Calculated properties

* HfSSe (No. 164), nanosheet, number of layers: 4: HSE03 calculated E_g (direct) 2.135 eV
* LiSbTe₂(101̄0) surface (No. 164), 7.4 Å thick film: HSE calculated E_g (direct) 1.561 eV
* PdSeS (Pca21), (010) surface, 11.4 Å film: r²SCAN (remark: doubtful: the gap is so narrow that the bands may be crossed or inverted) calculated E_g (direct) 0.274 eV [experiment: bulk PdSeS (alloy, Pbca): band gap = 0.65 eV]
* Ga₃TeSe₂ (No. 8), nanosheet, layer count 1: PBE0@PBE calculated E_g (direct) 3.286 eV
* t-ZrO₂: HSE06@PBE calculated E_g (direct) 6.187 eV [experiment: ZrO2 (tetragonal, P42/nmc): smallest direct gap = 5.87 eV (film, nanostructure, 5 nm layers in Al2O3 nanolaminate, Al2O3 absorption subtracted, optical transmission and reflection)]
* cubic Na₃SbS₄(001) surface, 10.7 Å thick film: LDA calculated E_g (direct) 1.984 eV
* InP, (110) film, about 8 Å thick, with As for the outermost P: HSE calculated E_g (direct) 1.739 eV
* ZnMgO₂, slab model of the (112̄0) surface, thickness ≈ 8 Å, indexed as {110} in the underlying cubic cell: HSE06@PBE calculated E_g (direct) 3.779 eV
* BiNaSSe(112̄0) surface (No. 160), 6.2 Å thick film: HSE06@PBE calculated E_g (direct) 1.421 eV
* In2PSb (P3m1), (11-20) surface, 4.4 Å film: HSE calculated E_g (direct) 2.274 eV
* B1 LaAs(001) surface, 6.1 Å thick film: r²SCAN calculated E_g (direct) 0.382 eV
* TlScS₂ (No. 194): HSE calculated E_g (direct) 2.707 eV